TiRh3 [Pm-3m], -3% uniaxial strain along [001]; PET-OMAD-S (machine-learned potential); lowest optical phonon at the zone centre (negative if imaginary): 166.1 cm⁻¹
GaRe2C [R3m]; HISS; lowest optical phonon at the zone centre (negative if imaginary): -277.9 cm⁻¹
CoRh3S8 [R-3m]; rVV10; lowest optical phonon at the zone centre (negative if imaginary): -109.5 cm⁻¹
Hg2ZnSe3 [P3m1], at 8 GPa; GGA-PBEsol; change in volume: -10.75 %
Cu2TiSi [P4/mmm]; HSE (remark: doubtful: it relaxed to a cell whose proportions differ from the given one's by over 8%); density of states within about 0.2 eV of the Fermi level: 0.313 states/eV per atom; mean Fermi velocity: 5.510 10⁵ m/s; shear modulus (Hill average): 58.88 GPa; Young's modulus (Hill average): 154.6 GPa; elastic constant C11: 202.2 GPa; elastic constant C12: 162.6 GPa
Ga4PN3 [Cm]; GGA-PBEsol; shear modulus (Hill average): 77.97 GPa; Young's modulus (Hill average): 197.7 GPa; highest zone-centre vibration of the computed cell: 584.1 cm⁻¹; energy of mixing from GaN and GaP in the P63mc structure: 215.0 meV/atom; Poisson's ratio (Hill average): 0.268; Vickers hardness (empirical estimate): 11.77 GPa
WTiGe [P4/nmm]; PET-OMAD-S (machine-learned potential); volume: 15.0 Å³/atom
CaHSCl [P63mc]; r²SCAN; static dielectric constant: 5.1
Ti2TaAu [Ama2]; vdW-DF-cx; computed band gap: 0.00 eV
Hf2MoIn [P4/mmm]; HSE; density of states within about 0.2 eV of the Fermi level: 0.380 states/eV per atom; mean Fermi velocity: 5.200 10⁵ m/s; shear modulus (Hill average): 60.91 GPa; Young's modulus (Hill average): 158.3 GPa; elastic constant C11: 231.2 GPa; elastic constant C12: 93.64 GPa
CaRbSbI6 [P312], +1.5% biaxial strain in the (0001) plane; HSE; lowest optical phonon at the zone centre (negative if imaginary): 17.66 cm⁻¹
B19 RhMo; HISS; density of states within about 0.2 eV of the Fermi level: 0.593 states/eV per atom; mean Fermi velocity: 6.547 10⁵ m/s
Tl2Fr2I3Br [Pm], +2% uniaxial strain along [001]; LC-ωPBE; computed smallest direct gap: 8.444 eV
SnMg4Se2Te3 [R3m]; GGA-PBEsol (remark: without LO-TO splitting); highest zone-center phonon frequency: 286 cm-1
Al2YScN4 [P2/m]; r²SCAN; mean electron effective mass: 0.37 m_e
CuLiV4C2 [P-6m2]; GGA-PBEsol; shear modulus (Hill average): 36.79 GPa; Young's modulus (Hill average): 99.88 GPa; elastic constant C11: 259.6 GPa; elastic constant C12: 95.92 GPa; elastic constant C13: 51.76 GPa; elastic constant C33: 169.8 GPa
Bi2S2Se [R-3m], +1.6% uniaxial strain along [1-100]; CAM-B3LYP; computed band gap: 4.04 eV
NiCoGeSi3 [R3m], +0.8% uniaxial strain along [0001]; GGA-PBEsol; density of states within about 0.2 eV of the Fermi level: 0.200 states/eV per atom; energy relative to the unstrained cell: 0.474 meV/atom; uniaxial stress, positive in tension: 1.703 GPa
SnSc2N3 [Immm]; r²SCAN+SOC; volume: 12.3 Å³/atom
MoW4N5 [P-6m2]; MACE-MPA-0 (machine-learned potential); shear modulus (Hill average): 211.1 GPa; Young's modulus (Hill average): 551.8 GPa; elastic constant C11: 760.1 GPa; elastic constant C12: 392.2 GPa; elastic constant C13: 257.6 GPa; elastic constant C33: 952.7 GPa
orthorhombic palladium monosilicide, -2.4% biaxial strain in the (100) plane; GGA-PBEsol (remark: doubtful); energy relative to the unstrained cell: 12.94 meV/atom
Mg2Si (dimagnesium silicide) [Fm-3m], -3.6% uniaxial strain along [001]; r²SCAN; volume: 20.6 Å³/atom; vs expt.: unstrained Mg2Si (Fm-3m): volume 21.22 Å³/atom (diffraction)
Cs2TlTaSe4 [I-42m]; GGA-PBEsol; static dielectric constant: 10.8
Ga2Cu2SeSTe2 [C2]; AM05; formation energy: -0.34 eV/atom